DFT results

With DFT (PBEsol), we obtain for MgCdHgTe3 in P3m1 (remark: doubtful: the gap is so narrow that the bands may be inverted) a harmonic average of the effective mass of holes over crystal directions of 0.086 m0. With DFT (PBEsol), we obtain for PtSn4 in Ccce an average volume per atom of 23.5 Å³ per atom. In the lab, it shows a volume of 23.39 Å³/atom (diffraction). Calculations on Cs4SnGeCl12 in R-3m with hybrid DFT (HSE06) yield a computed E_gap of 3.71 eV. With PBE0@PBE, we obtain for Ga2Al4AsPSb4 in P3m1 (-0.8% biaxial strain in the (0001) plane) a computed E_gap of 1.36 eV. Calculations on Al3PAs2 in No. 119 (+1.5% axial strain in the [100] direction) with GFN1-xTB (tight binding) yield an average volume per atom of 21.7 Å³ per atom. Calculations on the rubidium iodide RbI in No. 225 (lattice fixed to that of RbBr) with DFT (r2SCAN) (remark: without LO-TO splitting) yield a maximum zone-center phonon frequency (no LO-TO splitting) of 113 cm^-1. In experiments on RbI (Fm-3m), the highest zone-centre phonon is 76 cm⁻¹ (film, far-infrared transmission). Calculations on the copper indium gallium selenide Cu3In2GaSe6 in No. 115 ((001) plane strained biaxially by +1%, remaining dimensions unchanged) with revPBE+D3(BJ) yield an E(ε) − E(0) of 1.441 meV atom⁻¹ and an average in-plane stress (tensile positive) of 1.321 GPa. Calculations on ordered Si0.5Ge0.5 in No. 44 (+1.6% axial strain in the [100] direction) with PW91 yield an electron band mass of 0.28 m0. With WC, we obtain for the potassium chloride KCl a computed E_gap of 5.12 eV. When it is measured, the band gap is 8.5 eV. Calculations on ordered Zr0.8Ti0.2N in No. 12 with DFT (PBEsol) yield an average DOS within approximately ±0.2 eV of the Fermi level of 0.372 states/eV per atom. With PW91, we obtain for nickeline (NiAs) in No. 194 (biaxial ε_∥ = +2%, (10-10) plane) an average DOS within approximately ±0.2 eV of the Fermi level of 0.550 states/eV per atom and an average band velocity magnitude at E_F of 5.551 10⁵ m/s. Calculations on a 2D slab of ordered Hf0.5Zr0.5SnSe4 (uniaxial ε = -2.4% along the shortest lattice translation) with optB88-vdW yield a computed E_gap of 0.00 eV.